DFT results

crystal  symmetry  system  method  compression modulus [GPa]  expt.
FeCr2O4  Fd-3m  -  BEEF-vdW  160  bulk modulus = 203.3 GPa (chromite, spinel, single crystal, 298 K, adiabatic)
TiOCl  Pmmn  -  rev-vdW-DF2  40  bulk modulus = 31 GPa (orthorhombic layered oxyhalide, ambient-pressure phase, 300 K, synchrotron x-ray powder diffraction)
LiF  -  -  HSEsol  78  bulk modulus = 66.51 GPa (298 K, isothermal)
monazite EuPO4  -  -  PBE0  123  bulk modulus = 127 GPa (polycrystal)
LiN3  C2/m  -  rVV10  42  bulk modulus = 19.1 GPa (equation of state)
cubic perovskite KTaO3  -  -  r2SCAN+rVV10  214  bulk modulus = 235 GPa (cubic perovskite, adiabatic)
cubic SrF2  Fm-3m  on the r2SCAN structure  RPA  74  bulk modulus = 71.37 GPa (fluorite, 298 K, adiabatic, ultrasonic pulse)
Mn3Al2Si3O12  Ia-3d  -  r2SCAN+U, Reuss's bound at 300 K  171  bulk modulus = 171.8 GPa (spessartine, isothermal, powder XRD compression)
chalcopyrite CuAlS2  -  with r2SCAN cell and atomic positions  RPA  82  bulk modulus = 99 GPa (chalcopyrite)
SiB6  Pm-3m  -  vdW-DF2  139  -
RuB2-type OsB2  -  -  optB86b-vdW  315  bulk modulus = 343 GPa (equation of state)
diamond-cubic Ge  Fd-3m  -  vdW-DF3-opt2  62  bulk modulus = 75 GPa (diamond, single crystal, adiabatic)
chalcopyrite CuGaSe2  I-42d  -  B3LYP  56  bulk modulus = 71 GPa (chalcopyrite)
rocksalt YbS  Fm-3m  -  r2SCANh  61  bulk modulus = 72 GPa
NaMgF3  Pnma  -  revPBE  60  bulk modulus = 75.7 GPa (orthorhombic perovskite, 298 K, adiabatic, isotropic average)
L12 Cu3Au  -  -  HSEsol  156  bulk modulus = 152 GPa